| formula | symmetry | method | atomic volume [Å3/atom] | experimental value |
|---|---|---|---|---|
| vacancy-ordered double perovskite Cs$_{2}$TeI$_{6}$ | - | DFT (PBEsol) | 43.3 | - |
| Ti$_{6}$InGa | P$\bar{6}$m2 | DFT (PBEsol) | 16.6 | - |
| NbV | Pm$\bar{3}$m | PET-OMAD-S (machine-learned potential) | 15.3 | - |
| BaSr$_{3}$ | Fm$\bar{3}$m | DFT (r2SCAN) | 57.8 | - |
| CdSe | Fm$\bar{3}$m | DFT (PBEsol) | 22.3 | CdSe (P63mc): volume = 28.05 Å³/atom (diffraction) |
| Ti$_{2}$TaNbCo$_{12}$ | I4/mmm | DFT (PBEsol) | 11.2 | - |
| rocksalt YBi | - | vdW-DF-cx | 30.6 | - |
| Al$_{2}$AsBi | R3m | PET-MAD-S 1.6 (machine-learned potential) | 27.4 | - |
| Si$_{4}$SnGe$_{3}$ | P$\bar{4}$3m | DFT (PBEsol) | 22.6 | - |
| Sn$_{4}$P$_{4}$I$_{3}$Br | Cm | DFT (PBEsol) | 29.2 | - |
| B3 AgBr | - | GFN1-xTB (tight binding) | 31.6 | AgBr (Fm-3m): volume = 24.04 Å³/atom (diffraction) |
| CaMgO$_{2}$ | P4/mmm | DFT (PBEsol) | 11.7 | - |
| BaCu | P6$_{3}$/mmc | DFT (PBE) | 36.4 | - |
| RbSn4P3O12 | F-43c | LAK | 18.2 | - |
| Zn$_{3}$CdSe$_{4}$ | P$\bar{4}$3m | DFT (PBE) | 25.1 | - |
| La$_{2}$MgIn$_{9}$ | P$\bar{3}$m1 | PET-OMAD-S (machine-learned potential) | 25.2 | - |